Computed values

PET-OMAD-S+D3(BJ) (machine-learned potential) predicts that C7H10NO5P (P-1) (remark: without LO-TO splitting) has a top zone-centre optical mode of 3137 cm⁻¹. MACE-MPA-0 (machine-learned potential) gives orthorhombic MgSc2Te4 (No. 40) (remark: without LO-TO splitting) a top zone-centre optical mode of 241 cm⁻¹. GFN1-xTB (tight binding) predicts that AgCu2I4 (P-42m) (remark: without LO-TO splitting) has a top zone-centre optical mode of 190 cm⁻¹. rVV10 gives triclinic C10H12Br2CuN4O2 (No. 2) (under 2 GPa) (remark: without LO-TO splitting) a top zone-centre optical mode of 3143 cm⁻¹. MACE-MPA-0 (machine-learned potential) predicts that rhombohedral AlGa (No. 166) (-1% biaxial strain parallel to (0001)) (remark: without LO-TO splitting) has a top zone-centre optical mode of 216 cm⁻¹. GFN1-xTB (tight binding) gives orthorhombic Co2Ni3Si10 (No. 71) (remark: without LO-TO splitting) a top zone-centre optical mode of 367 cm⁻¹. r2SCAN+D3(BJ) gives monoclinic P4SO6 (No. 14) (under 1 GPa) (remark: without LO-TO splitting) a top zone-centre optical mode of 976 cm⁻¹. BEEF-vdW predicts that monoclinic TaRh (No. 11) (remark: without LO-TO splitting) has a top zone-centre optical mode of 203 cm⁻¹. PBEsol gives hexagonal Ag2Ge3 (No. 194) (remark: without LO-TO splitting) a top zone-centre optical mode of 184 cm⁻¹. r2SCAN gives dhcp aluminum (+2.25% biaxial strain parallel to (0001)) (remark: without LO-TO splitting) a top zone-centre optical mode of 347 cm⁻¹. HSE06 predicts that Ba2AlO4 (I4/mmm) (remark: without LO-TO splitting) has a top zone-centre optical mode of 497 cm⁻¹. rVV10 predicts that triclinic C8H14O6Te2 (No. 2) (remark: without LO-TO splitting) has a top zone-centre optical mode of 3063 cm⁻¹. PBEsol predicts that Mg3Y3CuSi2 (P-62m) (remark: without LO-TO splitting) has a top zone-centre optical mode of 304 cm⁻¹. HSE06 predicts that phenacite-type zinc germanate (remark: without LO-TO splitting) has a top zone-centre optical mode of 808 cm⁻¹. Experiment gives it a highest zone-centre phonon of 802 cm⁻¹ (micro-Raman). PET-OMat-S (machine-learned potential) predicts that cubic Nb6CoPt (No. 200) (remark: without LO-TO splitting) has a top zone-centre optical mode of 295 cm⁻¹. rVV10 gives triclinic C11H15CuCl2N2O2 (No. 1) (under 1 GPa) (remark: doubtful: the cell isn't fully relaxed; without LO-TO splitting) a top zone-centre optical mode of 3367 cm⁻¹. PBEsol gives tetragonal AgFe2SbTe4 (No. 121) (remark: not the ground state; without LO-TO splitting) a top zone-centre optical mode of 223 cm⁻¹. CHGNet 0.3.0+D3(BJ) (machine-learned potential) predicts that C8H10Sb2 (P21/c) (remark: doubtful: it relaxed to a cell whose proportions differ from the given one's by over 8%; without LO-TO splitting) has a top zone-centre optical mode of 2955 cm⁻¹. HSE06 gives tetragonal Ti2VAu (No. 123) (remark: without LO-TO splitting) a top zone-centre optical mode of 289 cm⁻¹. PBEsol predicts that tetragonal Pt5GaAs (No. 123) (remark: without LO-TO splitting) has a top zone-centre optical mode of 246 cm⁻¹. PBEsol predicts that cubic Ca6Cr2O (No. 225) (remark: not the ground state; without LO-TO splitting) has a top zone-centre optical mode of 278 cm⁻¹. SevenNet-0 (machine-learned potential) predicts that rhombohedral Sn3CdO4 (No. 166) (remark: without LO-TO splitting) has a top zone-centre optical mode of 372 cm⁻¹. PBEsol predicts that tetragonal GdAuOSe (No. 129) (remark: without LO-TO splitting) has a top zone-centre optical mode of 474 cm⁻¹. MACE-MPA-0 (machine-learned potential) predicts that LaHgGa2Al4 (P4/mmm) (remark: doubtful: it relaxed to a cell whose proportions differ from the given one's by over 8%; without LO-TO splitting) has a top zone-centre optical mode of 274 cm⁻¹. PBEsol predicts that tetragonal Nb3TaCo4 (No. 123) (remark: without LO-TO splitting) has a top zone-centre optical mode of 232 cm⁻¹. MACE-MPA-0 (machine-learned potential) predicts that trigonal In3Al2BP6 (No. 156) (remark: without LO-TO splitting) has a top zone-centre optical mode of 587 cm⁻¹. PBEsol predicts that orthorhombic TiSSe (No. 24) (uniaxial strain ∥ [010]: +1%) (remark: without LO-TO splitting) has a top zone-centre optical mode of 420 cm⁻¹. MACE-MPA-0 (machine-learned potential) predicts that trigonal Hg2Mg6S7Se (No. 156) (remark: without LO-TO splitting) has a top zone-centre optical mode of 362 cm⁻¹. MACE-MPA-0 (machine-learned potential) predicts that orthorhombic MoCo5PtAl (No. 38) (remark: without LO-TO splitting) has a top zone-centre optical mode of 314 cm⁻¹. LDA gives tetragonal Cd3Zn2Te5 (No. 119) (remark: without LO-TO splitting) a top zone-centre optical mode of 206 cm⁻¹. PBEsol gives trigonal Na2Li4UO6 (No. 164) (remark: without LO-TO splitting) a top zone-centre optical mode of 742 cm⁻¹. SevenNet-0 (machine-learned potential) gives Fe7Pt (I4/mmm) (remark: without LO-TO splitting) a top zone-centre optical mode of 235 cm⁻¹.